{"formula": "Cd4S2SeTe", "sg": "Pm", "xc": "HSE06@PBE", "calculated smallest direct gap [eV]": 1.065}
{"formula": "GeTe", "case": "sheet", "xc": "GGA-PBEsol", "calculated smallest direct gap [eV]": 0.897}
{"formula": "Al2NP", "sg": "P3m1", "case": "+2.4% biaxial strain in the (0001) plane, other dimensions held", "xc": "HSE", "calculated smallest direct gap [eV]": 0.299}
{"formula": "Te4Se5", "sg": "P1", "case": "-1.5% biaxial strain in the (100) plane", "xc": "mBJ", "calculated smallest direct gap [eV]": 0.318}
{"formula": "demicheleite-(Cl) (BiSCl)", "case": "1.5 GPa", "xc": "PBE+D3", "calculated smallest direct gap [eV]": 1.794, "experimental value": "BiSCl (Pnma) at ambient pressure: band gap 1.9 eV (powder)"}
{"formula": "Ba2SbNbO6", "sg": "Amm2", "xc": "DFT-LDA", "calculated smallest direct gap [eV]": 0.928}
{"formula": "rock-salt LiI", "case": "4 GPa", "xc": "B3LYP", "calculated smallest direct gap [eV]": 6.475, "experimental value": "LiI (Fm-3m) at ambient pressure: band gap 5.9 eV"}
{"formula": "K2MgC2O6", "sg": "R-3m", "xc": "HSE", "calculated smallest direct gap [eV]": 6.070}
{"formula": "MgSnN2", "sg": "R3m", "case": "on the lattice of MgGeN2", "xc": "HSE", "calculated smallest direct gap [eV]": 1.475, "experimental value": "unstrained MgSnN2 (alloy, Fm-3m): band gap 2.3 eV"}
{"formula": "CdMgSSe", "sg": "P3m1", "xc": "GW (G₀W₀@PBE)", "calculated smallest direct gap [eV]": 2.544}
{"formula": "BAl3PSbAs2", "sg": "Amm2", "xc": "HSE06@PBE", "calculated smallest direct gap [eV]": 1.583}
{"formula": "InBN2", "sg": "P3m1", "xc": "HSE", "calculated smallest direct gap [eV]": 0.868}
{"formula": "β-HfMo2O8", "xc": "GGA-PBE", "calculated smallest direct gap [eV]": 2.906}
{"formula": "In2Ga6Te3Se5", "sg": "P3m1", "xc": "HSE06@PBE", "calculated smallest direct gap [eV]": 1.061}
{"formula": "ordered Mg0.5Cd0.5Te", "sg": "P3m1", "case": "under uniaxial strain of -3% in the [11-20] direction", "xc": "DFT-LDA", "calculated smallest direct gap [eV]": 1.188}
{"formula": "TiMo3S6Se2", "case": "2D form, biaxial strain ε∥ = +1%", "xc": "HSE", "remark": "doubtful: the step to a band edge, which was taken from another method's bands, may not hold here", "calculated smallest direct gap [eV]": 0.516}
{"formula": "ordered WS1.75Te0.25", "sg": "P3m1", "case": "under uniaxial strain of +1.5% in the [11-20] direction", "xc": "DFT-LDA", "calculated smallest direct gap [eV]": 0.951}
{"formula": "Li2SO4", "sg": "Cmcm", "xc": "r2SCAN+D3(BJ)", "calculated smallest direct gap [eV]": 7.379}
{"formula": "ordered PtSe1.5S0.5", "case": "2D form", "xc": "GFN1-xTB (tight binding)", "calculated smallest direct gap [eV]": 1.274}
{"formula": "ZnCdSeTe", "sg": "Pmm2", "xc": "HSEsol", "calculated smallest direct gap [eV]": 1.464}
{"formula": "PbCd4S5", "sg": "C2/m", "xc": "HSE", "calculated smallest direct gap [eV]": 2.451}
{"formula": "Ba2SiN2Cl2", "sg": "C2/m", "case": "at 2 GPa", "xc": "HSE06@PBE", "calculated smallest direct gap [eV]": 4.275}
{"formula": "MgGaAlO4", "sg": "Imma", "case": "(001) in-plane biaxial strain of +3%", "xc": "revPBE", "calculated smallest direct gap [eV]": 3.776}
{"formula": "LiInBr4", "sg": "P3m1", "xc": "DFT-LDA", "calculated smallest direct gap [eV]": 0.380}
{"formula": "CdZnSe2", "sg": "P3m1", "case": "-3% uniaxial strain along [1-100]", "xc": "HSE06@PBE", "calculated smallest direct gap [eV]": 1.538, "experimental value": "unstrained CdZnSe2 (alloy, F-43m): band gap 2.1 eV (experimental value quoted from Adachi's 2009 compilation)"}
{"formula": "hexagonal BN", "case": "under uniaxial strain of +1.5% in the [1-100] direction", "xc": "GW (G₀W₀@LDA)", "calculated smallest direct gap [eV]": 4.888, "experimental value": "BN (hexagonal layered, P63/mmc): smallest direct gap 6.36 eV (film, 300 K, photocurrent excitation spectroscopy)"}
{"formula": "Ga8SnGeO16", "sg": "P-1", "case": "(010) in-plane biaxial strain of -1%", "xc": "HSE06@PBE", "calculated smallest direct gap [eV]": 4.076}
{"formula": "TaNbS5", "sg": "P2/m", "xc": "HSE06@PBE", "calculated smallest direct gap [eV]": 1.270}
{"formula": "K2Si2O5", "sg": "I41/a", "xc": "HSEsol", "calculated smallest direct gap [eV]": 6.101}
{"formula": "Pd2TeSeS2", "case": "2D form, biaxial strain ε∥ = -1%", "xc": "PBE0@PBE", "calculated smallest direct gap [eV]": 3.060}
{"formula": "PbCl2", "sg": "P42/mnm", "xc": "GGA-PBE", "calculated smallest direct gap [eV]": 3.234, "experimental value": "PbCl2 (orthorhombic, Pnma): band gap 4.86 eV (5 K, from n=1 and n=2 excitons, assumed hydrogenic, exciton series)"}
{"formula": "Cs6AuCuO2", "sg": "P-6m2", "case": "(0001) in-plane biaxial strain of +1%", "xc": "HSEsol", "calculated smallest direct gap [eV]": 2.423}